Simulation summary

fcc Ar (Fm-3m), (111) in-plane biaxial strain of +0.8% by HSE06+D3 -> average volume per atom 43 Å3/atom
CsMnCl3 (Pm-3m), (001) in-plane biaxial strain of +3% by DFT-LDA -> average volume per atom 25 Å3/atom [experimental value: unstrained CsMnCl3 (R3m): volume 28.11 Å³/atom (diffraction)]
Nb3Cu (P4/nmm) by HSE -> average volume per atom 17 Å3/atom
MgO (I4/m) by GGA-PBEsol -> average volume per atom 14 Å3/atom [experimental value: MgO (Fm-3m): volume 9.28 Å³/atom (77 K, diffraction)]